PET-OMAD-S (machine-learned potential) gives NaCl-type lanthanum monotelluride a compression modulus of 78 GPa. In experiments on LaTe (Fm-3m), the bulk modulus is 60.6 GPa.
PET-OMat-S (machine-learned potential) predicts that germanium-II has a compression modulus of 69 GPa. When Ge (Fd-3m) is measured, the bulk modulus is 77.2 GPa.